DFT results

double perovskite LiLa$_{2}$NbO$_{6}$ / r²SCAN / electron effective mass 2.13 electron masses
cubic Zr$_{3}$Zn (space group Pm-3m, #221) / GGA-PBEsol / Drude plasma energy (mean over directions) 3.887 eV / resistivity times mean free path, ρλ (mean over directions) 13.64 10⁻¹⁶ Ω m² / Poisson's ratio (Hill average) 0.293 / longitudinal speed of sound in a polycrystal 4.861 km/s / transverse speed of sound in a polycrystal 2.629 km/s / elastic Debye temperature 323.4 K
InGa2AlO6 (space group R-3), +0.75% biaxial strain in the (0001) plane / r²SCAN+D3(BJ)-ATM / energy relative to the unstrained cell 1.881 meV/atom / mean in-plane stress, positive in tension 3.820 GPa
Y2Zr4Pt5Rh (space group I4/mmm) / GGA-PBEsol / bulk modulus 140 GPa
B11 TiAg, +2.4% uniaxial strain along [110] / BEEF-vdW / lowest optical phonon at the zone centre (negative if imaginary) 81.49 cm⁻¹
monoclinic BeZnTe$_{2}$ (space group Cm, #8) / DD-PBE0 / theoretical band gap 2.74 eV
1T-tantalum diselenide, +2% uniaxial strain along [1-100] / HSE06+D3(BJ) / density of states within about 0.2 eV of the Fermi level 0.395 states/eV per atom / mean Fermi velocity 6.796 10⁵ m/s / energy relative to the unstrained cell 4.077 meV/atom / uniaxial stress, positive in tension 3.221 GPa
GeSb2Te4 (space group R3m), +3% uniaxial strain along [11-20] / rVV10 / lowest optical phonon at the zone centre (negative if imaginary) 30.25 cm⁻¹
monoclinic NaSr$_{2}$AcTe$_{2}$Se$_{2}$ (space group P2/m, #10), +2% uniaxial strain along [010] / MN15-L / theoretical smallest direct gap 1.480 eV
rhombohedral Ag$_{2}$SnGeBr$_{6}$ (space group R3, #146) / PBEsol+D3(BJ) (remark: doubtful: it includes the strain energy of another functional's geometry) / formation energy -0.64 eV per atom
Ba5Ta4O15 (space group P-3m1), +1% biaxial strain in the (0001) plane / r²SCAN / lattice constant a 5.858 Å / lattice constant c 11.76 Å / density 7.841 g/cm³ / mean distance to the nearest neighbour 2.100 Å / shortest distance from Ba to its first shell of neighbours 2.688 Å / longest distance from Ba to its first shell of neighbours 3.009 Å; vs measured: unstrained Ba5Ta4O15 (P-3m1): a = 5.789, c = 11.82 Å (298 K, powder X-ray diffraction)
tetragonal ScGa$_{2}$AlN$_{4}$ (space group I-4, #82) / MACE-MPA-0 (machine-learned potential) (remark: without LO-TO splitting) / highest zone-center phonon 641 cm⁻¹
trigonal Pt$_{3}$Cd$_{2}$Cu (space group P-3m1, #164) / r²SCAN (remark: without LO-TO splitting) / highest zone-center phonon 236 cm⁻¹
Mg2BN2Cl (space group C2/c), on the lattice of Mg2BN2Br / MACE-MPA-0 (machine-learned potential) (remark: without LO-TO splitting) / highest zone-center phonon 1667 cm⁻¹
211 MAX phase Ta$_{2}$AlC / PET-MAD-S 1.6 (machine-learned potential) (remark: without LO-TO splitting) / highest zone-center phonon 608 cm⁻¹
hcp silver, -1% biaxial strain in the (11-20) plane / GFN1-xTB (tight binding) / energy relative to the unstrained cell 1.651 meV/atom / mean in-plane stress, positive in tension -1.288 GPa
rhombohedral PtAl$_{4}$ (space group R-3m, #166) / EAM (force field) (remark: doubtful: it relaxed to a cell whose proportions differ from the given one's by over 8%) / bulk modulus 101 GPa
monoclinic Au$_{2}$Al$_{2}$SeS$_{3}$ (space group C2, #5) / GGA-PBEsol / hole mass (harmonic mean over directions) 0.635 m_e / shear modulus (Hill average) 18.99 GPa / Young's modulus (Hill average) 50.72 GPa / Poisson's ratio (Hill average) 0.336 / longitudinal speed of sound in a polycrystal 3.517 km/s
monoclinic BaHOAt (space group C2/m, #12) / AM05 / volume 28.8 Å³ per atom
tetragonal In$_{4}$PAsSb$_{2}$ (space group I-4, #82) / r²SCAN / formation energy -0.30 eV per atom
trigonal Hf$_{3}$TaAl$_{2}$C$_{2}$ (space group P3m1, #156) / HSE06 / theoretical band gap 0.00 eV
tetragonal Li$_{5}$Cu$_{3}$ (space group P4/mmm, #123) / GGA-PBEsol / lowest optical phonon at the zone centre (negative if imaginary) 30.94 cm⁻¹ / resistivity from phonons at 300 K (in the basal plane) 6.645 μΩ cm / resistivity from phonons at 300 K (along c) 15.53 μΩ cm / electron-phonon coupling constant λ 0.373 / electrons' mean free path at 300 K 10.95 nm
trigonal Cd$_{4}$Pb$_{2}$SSe$_{5}$ (space group P3m1, #156) / PET-OMat-S (machine-learned potential) / volume 32.2 Å³ per atom
2H-niobium diselenide, +1.5% biaxial strain in the (0001) plane / r²SCAN+rVV10 / volume 23.2 Å³ per atom; vs measured: unstrained NbSe2 (P63/mmc): volume 21.44 Å³/atom (diffraction)